Simulation summary

[PBE+D3(BJ)] zincblende gallium monophosphide [F-43m, #216], (110)-oriented surface, 3.8 Å film: ionisation energy = 5.6 eV [lab value: ionisation energy = 6.01 eV ((110) face)]